When matlockite-type BaFI (P4/nmm) is calculated with r2SCAN meta-GGA, the lattice parameter along the a axis is 4.671 Å and the lattice constant c is 8.040 Å. When it is measured, a = 4.654, c = 7.962 Å (PbFCl type, single crystal, X-ray diffraction).

We ran r2SCAN meta-GGA on tetragonal InLa₅Se₄ (I4/m, no. 87) and found that its lattice parameter along the a axis is 9.841 Å, its lattice constant c is 6.198 Å, its crystallographic density Dx is 6.225 g/cm3, its average nearest-neighbor distance is 3.077 Å and its minimum distance between any two atoms is 3.072 Å.

When W3Mo (P4/nmm) is calculated with r2SCAN meta-GGA, the lattice parameter along the a axis is 3.162 Å, the lattice constant c is 12.67 Å, the crystallographic density Dx is 16.97 g/cm3, the average nearest-neighbor distance is 2.739 Å and the minimum distance between any two atoms is 2.735 Å.

When Cu substituting for Ag (site 1 of 2) in hexagonal Ag₆InSb (P6̄m2, no. 187) (1 in every 18 substituted) is calculated with r2SCAN meta-GGA, the lattice parameter along the a axis is 6.038 Å, the lattice constant c is 4.749 Å, the mean dopant-site bond length (CN = 12) is 2.938 Å and the ΔV/V (per-atom volumes) is -1.265 %.

When Tl substituting for Zn (site 4 of 6) in triclinic AgGaS₅Zn₃ (P1, no. 1) (1 in every 12 substituted) is calculated with r2SCAN meta-GGA, the lattice parameter along the a axis is 6.381 Å, the b is 6.732 Å, the lattice constant c is 10.30 Å, the mean dopant-site bond length (CN = 4) is 2.713 Å and the ΔV/V (per-atom volumes) is 2.484 %.

We ran r2SCAN meta-GGA on Nb substituting for vanadium (12-fold site) in tetragonal Sb₄V₅ (I4/m, no. 87) (1 in every 15 substituted) and found that its lattice parameter along the a axis is 9.898 Å, its lattice constant c is 3.441 Å, its mean dopant-site bond length (CN = 12) is 2.830 Å and its ΔV/V (per-atom volumes) is 0.777 %.

When Ca substituting for Sr in rhombohedral AuFeO₆Sr₂ (R3̄, no. 148) (1 in every 6 substituted) is calculated with r2SCAN meta-GGA (remark: not the ground state), the lattice parameter along the a axis is 5.613 Å, the lattice constant c is 13.40 Å, the mean dopant-site bond length (CN = 9) is 2.616 Å and the ΔV/V (per-atom volumes) is -0.955 %.

When La substituting for Y in hexagonal FSeY (P6̄m2, no. 187) (1 in every 8 substituted) is calculated with r2SCAN meta-GGA, the lattice parameter along the a axis is 4.002 Å, the lattice constant c is 4.039 Å, the mean dopant-site bond length (CN = 3) is 2.420 Å and the ΔV/V (per-atom volumes) is 2.224 %.

When Ge substituting for As (site 2 of 3) in monoclinic As₃Ga₇P₄ (Cm, no. 8) (1 in every 9 substituted) is calculated with r2SCAN meta-GGA, the lattice parameter along the a axis is 6.785 Å, the b is 3.919 Å, the lattice constant c is 22.52 Å, the mean dopant-site bond length (CN = 4) is 2.403 Å and the ΔV/V (per-atom volumes) is 0.049 %.

When IrO2 (P42/mnm) is calculated with DFT (PBEsol), the lattice parameter along the a axis is 4.479 Å, the lattice constant c is 3.156 Å, the crystallographic density Dx is 11.76 g/cm3, the average nearest-neighbor distance is 1.955 Å and the minimum distance between any two atoms is 1.955 Å. In experiments on it, a = 4.498, c = 3.154 Å (powder, X-ray diffraction peak positions) and the density is 11.66 g/cm³ (tetragonal).

We ran r2SCAN+D3(BJ) on Nb substituting for Hf in rhombohedral HfS₆Zr₂ (R3̄, no. 148) (1 in every 4 substituted) and found that its lattice parameter along the a axis is 6.288 Å, its lattice constant c is 17.55 Å, its mean dopant-site bond length (CN = 6) is 2.483 Å and its ΔV/V (per-atom volumes) is -1.572 %.

When In substituting for Al (next to 4 Al, 2 Nb and 6 Ti) in Ti2NbAl3 (Cmmm) (1 in 18) is calculated with r2SCAN meta-GGA, the lattice parameter along the a axis is 3.994 Å, the b is 12.01 Å, the lattice constant c is 4.094 Å, the mean dopant-site bond length (CN = 12) is 2.900 Å and the ΔV/V (per-atom volumes) is 0.965 %.

When Cl substituting for O in hexagonal Fr₃IO (P6₃/mmc, no. 194) (1 in every 6 substituted) is calculated with r2SCAN meta-GGA, the lattice parameter along the a axis is 8.428 Å, the lattice constant c is 7.633 Å, the mean dopant-site bond length (CN = 6) is 3.425 Å and the ΔV/V (per-atom volumes) is 7.535 %.

When tetragonal Al₂Se₄Te (I4/m, no. 87) is calculated with r2SCAN meta-GGA, the lattice parameter along the a axis is 7.688 Å and the lattice constant c is 6.365 Å.

When Zn substituting for Ni (next to 3 Ni, 6 Ru and 5 Si) in trigonal NiRuSi (P3m1, no. 156) (1 in every 12 substituted) is calculated with r2SCAN meta-GGA, the lattice parameter along the a axis is 4.020 Å, the lattice constant c is 5.106 Å, the mean dopant-site bond length (CN = 14) is 2.689 Å and the ΔV/V (per-atom volumes) is 0.945 %.

When LaPdMnGe2 (I-4m2) is calculated with DFT (PBEsol), the lattice parameter along the a axis is 4.238 Å and the lattice constant c is 10.40 Å.

We ran r2SCAN meta-GGA on Pd substituting for Zr in rhombohedral OZr₃ (R3̄c, no. 167) (1 in every 24 substituted) and found that its lattice parameter along the a axis is 5.654 Å, its lattice constant c is 15.50 Å, its mean dopant-site bond length (CN = 2) is 2.706 Å and its ΔV/V (per-atom volumes) is -0.432 %.

We ran r2SCAN meta-GGA on orthorhombic Ge₄HfTi₃ (Pmmm, no. 47) and found that its lattice parameter along the a axis is 3.753 Å, its b is 4.769 Å and its lattice constant c is 7.467 Å.

We ran r2SCAN meta-GGA on As substituting for Bi in hexagonal AgBaBi (P6̄m2, no. 187) (dopant: As, 12.5%) and found that its lattice parameter along the a axis is 4.891 Å, its lattice constant c is 4.808 Å, its mean dopant-site bond length (CN = 3) is 2.649 Å and its ΔV/V (per-atom volumes) is -2.198 %.

When Cd substituting for Ag in trigonal AgCuSr₆ (P3̄1c, no. 163) (1 in every 4 substituted) is calculated with r2SCAN meta-GGA, the lattice parameter along the a axis is 7.668 Å, the lattice constant c is 14.60 Å, the mean dopant-site bond length (CN = 6) is 3.281 Å and the ΔV/V (per-atom volumes) is 0.935 %.

We ran r2SCAN meta-GGA on chalcopyrite AlCuS₂ and found that its lattice parameter along the a axis is 5.293 Å and its lattice constant c is 10.46 Å. Experimentally, it has a = 5.323, c = 10.44 Å (chalcopyrite, 298 K).

We ran r2SCAN meta-GGA on tetragonal Pd₆ScZr (P4/mmm, no. 123) and found that its lattice parameter along the a axis is 3.992 Å and its lattice constant c is 7.975 Å.

When Y substituting for Au (next to 10 Au and 2 Sn) in Au5Sn (R32) (1 in 20) is calculated with DFT (PBEsol), the lattice parameter along the a axis is 5.150 Å, the lattice constant c is 14.36 Å, the mean dopant-site bond length (CN = 12) is 3.006 Å and the ΔV/V (per-atom volumes) is 2.331 %.

We ran r2SCAN meta-GGA on N substituting for O (next to 2 Ta) in tetragonal Ba₂O₆RuTa (P4/mmm, no. 123) (1 in every 24 substituted) and found that its lattice parameter along the a axis is 5.747 Å, its lattice constant c is 4.051 Å, its mean dopant-site bond length (CN = 2) is 1.949 Å and its ΔV/V (per-atom volumes) is -0.154 %.

When BaAl2S4 (P4/nbm) is calculated with HSE06 hybrid DFT, the lattice parameter along the a axis is 7.812 Å and the lattice constant c is 5.913 Å.

When orthorhombic Al₃NiY (Pnma, no. 62) is calculated with r2SCAN meta-GGA, the lattice parameter along the a axis is 8.114 Å, the b is 4.026 Å, the lattice constant c is 10.60 Å, the crystallographic density Dx is 4.382 g/cm3, the average nearest-neighbor distance is 2.523 Å and the minimum distance between any two atoms is 2.340 Å. As measured, Al3NiY (Pnma) has a = 8.153 Å (polycrystal, X-ray powder diffraction, on the paper's own axes).

When orthorhombic AlO₆Sc₃ (Cmc2₁, no. 36) is calculated with HSE06 hybrid DFT, the lattice parameter along the a axis is 8.256 Å, the b is 10.39 Å and the lattice constant c is 5.055 Å.

We ran r2SCAN meta-GGA on tetragonal Pt₈Ti (I4/mmm, no. 139) and found that its lattice parameter along the a axis is 8.350 Å, its lattice constant c is 3.912 Å, its crystallographic density Dx is 19.59 g/cm3, its average nearest-neighbor distance is 2.726 Å and its mean nearest-neighbour (NN) distance of platinum for a coordination number of 12 is 2.783 Å. Experiment gives it a = 8.312, c = 3.897 Å (diffraction).

When monoclinic B₃Nb (C2/c, no. 15) is calculated with r2SCAN meta-GGA, the lattice parameter along the a axis is 5.349 Å, the b is 3.080 Å, the lattice constant c is 16.82 Å and the conventional unit-cell parameter β is 93.35 °.

We ran DFT (PBEsol) on a slab model of the (010) surface of As₂GaK₂Na (thickness: approx. 7 Å) and found that its lattice parameter along the a axis is 6.536 Å, its b is 6.703 Å, its average nearest-neighbor distance is 2.837 Å and its thickness d from the bottommost to the topmost atom is 5.062 Å.

When Co substituting for Sn in NiAs-type PtSn (1 in every 16 substituted) is calculated with DFT (PBEsol), the lattice parameter along the a axis is 4.095 Å, the lattice constant c is 5.443 Å, the mean dopant-site bond length (CN = 6) is 2.655 Å and the ΔV/V (per-atom volumes) is -1.293 %.

We ran r2SCAN meta-GGA on Sn substituting for Sb (site 4 of 5) in Ga3Al3PSb5 (Pmm2) (1 in 10) and found that its lattice parameter along the a axis is 4.261 Å, its b is 4.231 Å, its lattice constant c is 18.39 Å, its mean dopant-site bond length (CN = 4) is 2.647 Å and its ΔV/V (per-atom volumes) is 0.067 %.